Computed values

At the r2SCAN+D3(BJ)-ATM+SOC level, a neutral boron interstitial defect (B_i) in Sc8Te in P-62m (Sc-rich environment, 27 atoms per supercell) (remark: doubtful: it includes the strain energy of another functional's geometry) shows a defect formation energy of -0.23 eV.
According to DFT (PBEsol), RbBeI3 in C2/m has a lowest optical phonon at the zone centre (negative if imaginary) of 17.96 cm⁻¹.
At the DFT (PBEsol) level, a neutral Mg vacancy in MgScRh4 in F-43m (24-atom cell, from the pure elements) shows a defect formation energy of 3.12 eV.
At the HSE06 hybrid DFT level, ScCuOS(100) surface in P4/nmm (7.2 Å thick) shows a mean distance to the nearest neighbour of 2.101 Å, a distance between the film's outermost nuclei of 5.675 Å and a shortest distance between two atoms of 1.957 Å.
According to DFT (PBEsol), the (100) surface of CaMgCu in P4/nmm (12.7 Å film) has a calculated band gap of 0.00 eV.
According to MACE-MPA-0 (machine-learned potential), a neutral hydrogen interstitial defect (H_i) in Ti5In2 in C2/m (Ti-rich environment, 28 atoms per supercell) has a defect formation energy of -0.74 eV.
According to PBEsol+SOC, a (110) film of IrRh4 (about 8 Å thick ({210} on the underlying cubic axes), with Pt for the outermost Rh) has a work function of 5.12 eV.
According to SevenNet-l3i5 (machine-learned potential), neutral rhodium on the iridium site (RhIr) in TaMnIrRh in I-4m2 (32-atom supercell, elemental reference states) has a defect formation energy of 0.16 eV.
According to HSE06+D3(BJ), an aluminum-on-tin substitution (AlSn) in NbSnS2Se2 in P-3m1 (1 out of 4) has a substitution energy of -1.63 eV.
At the r2SCAN meta-GGA level, a chlorine-on-oxygen substitution (ClO) (site 4 of 4) in YScNb2O8 in C2 (1 out of 16) shows a lattice constant a of 7.119 Å, a lattice constant b of 10.92 Å, a lattice constant c of 5.120 Å, a mean distance from the doped site to its nearest neighbour of 2.439 Å and a change in volume per atom of 5.379 %.
At the AM05 level, a nitrogen-on-carbon substitution (NC) in Sc3C2 in P-3m1 (1 out of 14) shows a density of states within about 0.4 eV of the Fermi level of 0.467 states/eV per atom.
According to DFT (PBEsol), a neutral phosphorus self-interstitial (P_i) in RbNa2Cu3P2 in R-3m (32-atom supercell) has a calculated gap between filled and empty levels of 0.000 eV.
According to BEEF-vdW, Sr4Cu2Al3(110) surface in C2/m (11.7 Å thick) has a work function of 2.71 eV.
According to DFT (PBEsol), Mg2Co4As3P in Amm2 has a net moment of 0.18 μB per atom.
At the HSE06 hybrid DFT level, a film, in (001) orientation, of La3Ni3Ge2 (around 8 Å in thickness, indices relative to the ordered structure's axes, outermost La exchanged for Sc) shows a work function of 4.18 eV.
According to revTPSS, MoWPt4Si6 in Pm (remark: doubtful: it includes the strain energy of another functional's geometry) has an energy of formation of -0.64 eV per atom.
According to HSE06 hybrid DFT, vacancy-ordered double perovskite rubidium hafnium chloride(111) surface (5.8 Å thick) has a mean distance to the nearest neighbour of 2.672 Å, a distance between the film's outermost nuclei of 2.819 Å and a shortest distance between two atoms of 2.458 Å.
At the HSE03 level, scheelite-type LiBiF4(101) surface (4.8 Å thick) shows a calculated band gap of 6.31 eV.
At the HSE06 hybrid DFT level, a strontium-on-barium substitution (SrBa) (16-fold site) in Ba5Al6 in P-6m2 (1 out of 15) shows a density of states within about 0.4 eV of the Fermi level of 0.563 states/eV per atom.
At the HSE12s level, BaSr2S3 in C2/c shows a bulk modulus of 50 GPa.
At the MACE-MPA-0 (machine-learned potential) level, Hf4O3N2 in C2/m shows an energy of formation of -2.39 eV per atom.
According to HSE06 hybrid DFT, an indium-on-gallium substitution (InGa) in Ba2GaBi5 in I4mm (1 out of 4) has a substitution energy of -0.59 eV.
According to DFT (PBEsol), BaSrCo3O5 in Imm2 has an energy of formation of -1.56 eV per atom.
At the r2SCAN meta-GGA level, neutral calcium on the zinc site (CaZn) in CaZnGa3 in I-4m2 (25-atom supercell) shows a mean outward shift of the defect site's first shell of neighbours of 0.202 Å and a largest shift of a host atom of 0.214 Å.
According to r2SCAN meta-GGA, a neutral indium vacancy (VIn) (site 2 of 5) in In5AlN3As3 in Cm (36-atom supercell) has a largest shift of a host atom of 0.697 Å.
According to r2SCAN meta-GGA, CsKS(100) surface in P4/nmm (12.6 Å thick) has an electron affinity of 0.92 eV.
According to r2SCAN meta-GGA, neutral strontium on the barium site (SrBa) in Ba2SrB2O6 in C2/m (33-atom supercell, elemental reference states) has a defect formation energy of 0.16 eV.
According to DFT (PBEsol), a tellurium-on-selenium substitution (TeSe) (site 1 of 2) in a sheet of In2SSe2 (1 out of 8) has an ionization potential of 5.73 eV.
At the PET-OMat-S (machine-learned potential) level, Ru2Rh2Co3 in Cm shows a volume of 12.9 Å³ per atom.
According to HSE06 hybrid DFT, a selenium-on-tungsten substitution (SeW) in triclinic copper tungstate (1 out of 4) (remark: not the ground state) has a calculated widest gap near the Fermi level of 2.924 eV, a calculated gap between filled and empty levels of 2.924 eV, a net spin moment of the cell of 4 μB and a largest spin moment on one atom of 0.793 μB. As measured, undoped CuWO4 (triclinic, wolframite-related, P-1) has a band gap of 2.3 eV (300 K, optical absorption).
According to HSE06 hybrid DFT, a zinc-on-magnesium substitution (ZnMg) (site 1 of 2) in Mg3Sc9O2 in P-3m1 (1 out of 6) has a substitution energy of -0.67 eV.
According to M06-HF, K4Cu2AsSb in Amm2 has a calculated widest gap near the Fermi level of 5.786 eV and a calculated gap between filled and empty levels of 5.786 eV.